{"compound": "ZrNbSi2", "space_group": "P21/m, No. 11", "method": "DFT-LDA", "computed electronic band gap [eV]": 0.0}
{"compound": "SnGeSi4", "space_group": "Imm2, No. 44", "method": "TASK", "computed electronic band gap [eV]": 0.7}
{"compound": "Ga3Al2N3P2", "space_group": "R3m, No. 160", "method": "HSE", "computed electronic band gap [eV]": 0.0}
{"compound": "AlBP2", "space_group": "R3m, No. 160", "system": "-1% uniaxial strain along [0001]", "method": "HLE17", "computed electronic band gap [eV]": 1.7}
{"compound": "K2LuTlI6", "space_group": "R3, No. 146", "method": "MVS", "computed electronic band gap [eV]": 3.8}
{"compound": "Ba2SiO4", "space_group": "Fddd, No. 70", "system": "on the lattice of Sr2SiO4", "method": "HSE", "computed electronic band gap [eV]": 6.1}
{"compound": "zinc-blende ZnTe", "system": "+2.25% shear strain between [001] and [110]", "method": "DFT-LDA", "computed electronic band gap [eV]": 1.2, "measured": "unstrained ZnTe (F-43m): band gap = 2.39 eV (2 K)"}
{"compound": "AgAuIn2", "space_group": "P-3m1, No. 164", "method": "HSE", "computed electronic band gap [eV]": 0.0}
{"compound": "high-temperature tetragonal NbPO5", "system": "on the lattice of NbAsO5", "method": "r²SCAN+rVV10", "computed electronic band gap [eV]": 3.6}
{"compound": "PdIn", "space_group": "Pm-3m", "system": "+2% biaxial strain in the (111) plane", "method": "HSE", "computed electronic band gap [eV]": 0.0, "measured": "unstrained PdIn (B2, Pm-3m): band gap = 0 eV (a metal, no gap)"}
{"compound": "CaTaIr", "space_group": "P4/nmm", "method": "SOGGA11", "computed electronic band gap [eV]": 0.0}
{"compound": "La2ZrTaGe2", "space_group": "Immm, No. 71", "method": "HSE", "computed electronic band gap [eV]": 0.0}
{"compound": "Cu2NiSn", "space_group": "P4/mmm, No. 123", "method": "HSE", "computed electronic band gap [eV]": 0.0}
{"compound": "Nb4Si3GeSe4", "space_group": "I-42m, No. 121", "method": "r²SCAN", "computed electronic band gap [eV]": 0.0}
{"compound": "InBiTe2", "space_group": "R3m, No. 160", "method": "RS-DDH+SOC", "remark": "doubtful: the gap is so narrow that the bands may be crossed or inverted", "computed electronic band gap [eV]": 0.1}
{"compound": "GaSF", "space_group": "R3m, No. 160", "system": "at 8 GPa", "method": "r²SCAN+D3(BJ)", "computed electronic band gap [eV]": 4.1}